Calculated properties

compound	symmetry	case	method	remark	result	observed
Sn3N4	I-43d	-	DFT-PBEsol	-	crystal density 6.684 g/cm^3; average nearest-neighbor distance 2.058 angstrom; length of lattice vector a 7.426 angstrom; shortest interatomic distance involving Sn 2.058 angstrom	Sn3N4 (γ, spinel, Fd-3m): density = 7.42 g/cm³
ZnAuAlO4	R3m	-	SevenNet-l3i5 (machine-learned potential)	-	average volume per atom 12 Å^3/atom	-
In2GaP3	Imm2	-	HSEsol	-	theoretical minimum direct energy gap 1.671 eV	-
Sr2HfGeO6	Fm-3m	-	DFT-PBE	-	lowest zone-centre optic mode frequency (negative when imaginary) -94.10 cm-1; average ε_∞ 4.308; directionally averaged long-wavelength refractive index 2.075; optical anisotropy Δn (n_e − n_o) 0.000	-
Na2FeO3	Cmc2_1, no. 36	-	vdW-DF2	-	maximum atom-resolved spin moment 2.773 μ_B	-
SiGe	P1	at 2.5 GPa	GFN1-xTB (tight binding)	without LO-TO splitting	highest optical phonon frequency at Γ 397 cm-1	Si0.5Ge0.5 (diamond-type random alloy, Fd-3m): highest zone-centre phonon = 490 cm⁻¹ (film, 300 K, Raman scattering)
GaAlAs2	P3m1	+2.4% biaxial strain in the (0001) plane	CHGNet 0.3.0 (machine-learned potential)	-	average volume per atom 24 Å^3/atom	-
TiSn3O8	Immm, no. 71	-	PET-MAD-S 1.6 (machine-learned potential)	-	average volume per atom 12 Å^3/atom	-
SnGeSi2S8	Pmmm	-	PBE+D3	-	theoretical band gap 0.0 eV	-
AgIn2Bi	Cmmm	on the lattice of AgIn2Sn	DFT-PBE	doubtful	DOS within ~0.2 eV of E_F 0.445 states/eV per atom; Fermi-surface average of v_F 9.693 10⁵ m/s	-
ordered Zr0.5Ti2.5CN	C2, no. 5	-	GFN1-xTB (tight binding)	without LO-TO splitting	highest optical phonon frequency at Γ 558 cm-1	-
ordered In0.25Ga0.625Al0.125N	P3m1, no. 156	under biaxial strain of -1.6% in the (0001) plane	RPBE	-	theoretical minimum direct energy gap 0.599 eV	-
ordered Mg0.25Hg0.25Zn0.5S	P3m1, no. 156	-	HSE06@PBE	-	theoretical minimum direct energy gap 1.894 eV	-
TiSi2C3	I-4m2	-	DFT (LDA)	doubtful	m_e* 0.31 m_0	-
Na3As-type trilithium phosphide	-	+1% (11-20) biaxial strain, out-of-plane dimension fixed	DFT-PBE	without LO-TO splitting	highest optical phonon frequency at Γ 469 cm-1	-
B2 MnPd	-	-	RPBE	not the ground state	heat of formation -0.3 eV/atom	-
Fe2PtPd3Ni2	Pmm2, no. 25	+1.6% (001) biaxial strain, out-of-plane dimension fixed	EAM (force field)	-	E_strain 7.111 meV atom⁻¹; mean biaxial stress (tension positive) 5.290 GPa	-
rock-salt SrS	Fm-3m	+1% uniaxial strain along [001]	PBEsol+D3(BJ)	doubtful	m_e* 0.39 m_0	-
AlB3N4	P-43m, no. 215	+4.5% [111] uniaxial strain	HSE06@PBE	-	theoretical band gap 4.8 eV	-
Th2Ag	I4/mcm	on the lattice of Th2Cu	DFT-r2SCAN	-	lowest zone-centre optic mode frequency (negative when imaginary) 65.69 cm-1	-
sulvanite-type copper tantalum selenide	-	+0.8% [111] uniaxial strain	r2SCAN+D3(BJ)	-	reciprocal of the direction-averaged inverse hole effective mass 0.626 m_0; E_strain 0.244 meV atom⁻¹; tension-positive uniaxial stress 0.442 GPa	-
Li2TaNbO6	R-3	-1% uniaxial strain along [11-20]	HSE06@PBE	-	theoretical minimum direct energy gap 4.943 eV	-
ZrPtAs2Br2	Pm	-	rev-vdW-DF2	-	heat of formation -0.7 eV/atom	-
ordered Ge0.5Si2.5N4	Pm, no. 6	under +1.12% shear between [001] and [010]	DFT-PBEsol	-	m_e* 0.50 m_0	-